First-principles data

- La2MgTiO6 (P21/c): r2SCAN+rVV10 calculated band gap 3.69 eV
- Bi$_{2}$Sb$_{2}$S$_{3}$ (#166): DFT-HSE06 (remark: without spin-orbit coupling) calculated band gap 0.00 eV
- vacancy-ordered double perovskite Rb$_{2}$SnBr$_{6}$: DFT-HSE06 calculated band gap 2.35 eV
- Cu16ScAl15Se24S8 (P1): B3LYP calculated band gap 2.70 eV
- thulium tin selenide Tm$_{4}$SnSe$_{3}$ (#139): DFT-r2SCAN (remark: 4f levels left out) calculated band gap 0.00 eV
- strontium niobium oxide SrNb$_{2}$O$_{6}$ (#14): DFT-HSE06 calculated band gap 4.54 eV; vs expt.: band gap = 4.18 eV (powder, UV-vis diffuse reflectance absorption edge)
- HgGa$_{4}$As$_{4}$S (#8): DFT-HSE06 calculated band gap 1.11 eV
- BiSe2 (C2/m): DFT-HSE06 calculated band gap 1.17 eV